{"compound": "I4SeTl2", "space_group": "I4/mmm, no. 139", "method": "PET-OMAD-S (machine-learned potential)", "cell volume per atom [Å³/atom]": 38.5}
{"compound": "Cl6LaLi2Na", "space_group": "R3, no. 146", "method": "r²SCAN0+SOC", "cell volume per atom [Å³/atom]": 23.8}
{"compound": "TiTaCu", "space_group": "P4/nmm", "method": "vdW-DF2", "cell volume per atom [Å³/atom]": 16.6}
{"compound": "molybdenum mononitride (MoN)", "space_group": "P63/mmc, no. 194", "system": "ε_[0001] = +0.5%, uniaxial", "method": "HSE12s", "cell volume per atom [Å³/atom]": 9.7, "experimental value": "unstrained MoN (P63mc): volume = 10.01 Å³/atom (diffraction)"}
{"compound": "2H-SnS2", "space_group": "P-3m1", "method": "rVV10", "cell volume per atom [Å³/atom]": 23.6}
{"compound": "disodium disulfide (NaS)", "space_group": "P-6m2, no. 187", "method": "PET-OMAD-S (machine-learned potential)", "cell volume per atom [Å³/atom]": 22.3, "experimental value": "NaS (R-3m): volume = 26.23 Å³/atom (diffraction)"}
{"compound": "PtRh2Sc3", "space_group": "P4/mmm, no. 123", "method": "PET-MAD-S 1.6 (machine-learned potential)", "cell volume per atom [Å³/atom]": 16.9}
{"compound": "N3NbTa2", "space_group": "P-62c, no. 190", "method": "OFR2", "cell volume per atom [Å³/atom]": 11.4}